Calculated properties

When Cu$_3$SbS$_4$ (P$\bar{4}$3m, #215) is calculated with HSE06 hybrid DFT, the N(E) within ~0.4 eV of E$_F$ is 0.127 states/eV per atom.

We ran r2SCAN meta-GGA on Nb$_4$CrFeB$_4$ (P4/m, #83) and found that its ΔE$_f$ is -0.7 eV atom⁻¹.

We ran DFT-LDA on RbNaZnS$_2$(100) surface (C2/c, #15) (t$_{film}$ = 10.1 Å) and found that its valence band maximum below the vacuum level is 4.9 eV.

When Sc$_5$Ru$_4$Rh(110) surface (P4/mmm, #123) (t$_{film}$ = 6.7 Å) is calculated with DFT (PBEsol), the E$_{vac}$ − E$_F$ is 4.3 eV.

We ran r2SCAN meta-GGA on Sc$_8$Ta (I4/mmm, #139) and found that its N(E) within ~0.2 eV of E$_F$ is 1.391 states/eV per atom.

When the point defect N$_\text{O}$ in LaYO$_3$ (P$\bar{6}$m2, #187) (substituted fraction x = 1/18) is calculated with SevenNet-l3i5 (machine-learned potential), the ΔE$_{sub}$ is 5.1 eV.

When the point defect Zn$_\text{Cd}$ in CdGeN$_2$ (I$\bar{4}$2d, #122) (substituted fraction x = 1/10) is calculated with PET-OMAD-S (machine-learned potential), the ΔE$_{sub}$ is -0.7 eV.

When the point defect Au$_\text{In}$ in Pd$_3$In (Pm$\bar{3}$m, #221) (substituted fraction x = 1/8) is calculated with DFT-LDA, the N(E) within ~0.4 eV of E$_F$ is 0.839 states/eV per atom.

When Sc$_4$C$_2$SSe(11$\bar{2}$0) surface (P$\bar{6}$m2, #187) (t$_{film}$ = 8.6 Å) is calculated with DFT-LDA (remark: doubtful: it includes the strain energy of another functional's geometry), the E$_{surf}$ is 1.9 J/m2.

When ScSH(11$\bar{2}$0) surface (P$\bar{6}$m2, #187) (t$_{film}$ = 6.9 Å) is calculated with TASK, the valence band maximum below the vacuum level is 5.5 eV.

When SmRh (Pm$\bar{3}$m, #221) is calculated with r2SCAN meta-GGA, the magnetic moment per atom is 2.7 μB/atom.

We ran r2SCAN meta-GGA on Ti7FeCo5 (Cm) (remark: doubtful) and found that its N(E) within ~0.4 eV of E$_F$ is 1.012 states/eV per atom, its spin polarization near the Fermi level is -10.21 % and its largest atomic spin magnetic moment is 2.428 Bohr magnetons.

When a sheet of CoC4N2H4Cl2 (Cmmm) (2 layers) is calculated with HSE06 hybrid DFT, the electron affinity (EA) is 3.7 eV.

We ran r²SCAN+D3(BJ) on a sheet of GeSeTe (P3m1) (2 layers) and found that its mean distance to the closest neighbouring atom is 2.650 Å, its height difference Δz between the highest and lowest atoms is 9.864 Å and its mean interlayer d-spacing is 6.597 Å.

We ran rVV10 on the point defect Sn$_\text{Zr}$ in 1T-ZrTe$_2$ (substituted fraction x = 1/9) and found that its N(E) within ~0.4 eV of E$_F$ is 0.380 states/eV per atom.

When a 2D sheet of 1T-TiS$_2$ (1 ML) is calculated with r²SCAN+D3(BJ), the electron affinity (EA) is 5.7 eV.

We ran WC on an AuBa2N(11-20) slab (R-3m, No. 166) (slab thickness = 18.0 Å) and found that its calculated minimum direct band gap is 0.493 eV.

We ran r2SCAN meta-GGA on the point defect V$_\text{O}^{0}$ (site 3 of 3) in Ba$_2$LaNbO$_6$ (P2$_1$/c, #14) (40 atoms per supercell, pure elements as reference) and found that its energy of formation is 6.7 eV.

When the point defect Br$_\text{Se}$ (site 3 of 4) in Hf$_3$TiSe$_8$ (P$\bar{3}$m1, #164) (substituted fraction x = 1/24) is calculated with r2SCAN meta-GGA, the calculated largest gap near E$_F$ is 0.471 eV and the calculated HOMO-LUMO energy gap ΔE$_{HL}$ is 0.000 eV.

When LaIrPdAs$_2$ (P4/nmm, #129) is calculated with BEEF-vdW, the N(E) within ~0.4 eV of E$_F$ is 0.489 states/eV per atom.

When a 2D sheet of CaPS$_3$ (R$\bar{3}$, #148) (4L) is calculated with r²SCAN+D4, the conduction-band effective mass is 0.62 m_e.

When FrCdI$_3$(001) surface (C2/m, #12) (t$_{film}$ = 6.1 Å) is calculated with HSE06 hybrid DFT, the calculated E$_g$ is 4.4 eV.

When the point defect Mg$_\text{Ti}$ in TiCu$_4$ (I4/m, #87) (substituted fraction x = 1/6) is calculated with r2SCAN meta-GGA, the lattice parameter a is 5.842 Å, the unit-cell edge length c is 3.615 Å, the average of the 12 shortest interatomic distances from the doping site is 2.614 Å and the per-atom volume change ΔV/V$_0$ is 0.163 %.

We ran r2SCAN meta-GGA on SnS(001) surface (P2$_1$2$_1$2$_1$, #19) (t$_{film}$ = 8.3 Å) and found that its calculated minimum direct band gap is 1.742 eV. When bulk SnS (orthorhombic layered, Pnma) is measured, the smallest direct gap is 1.33 eV (single crystal, 300 K, spectroscopic ellipsometry).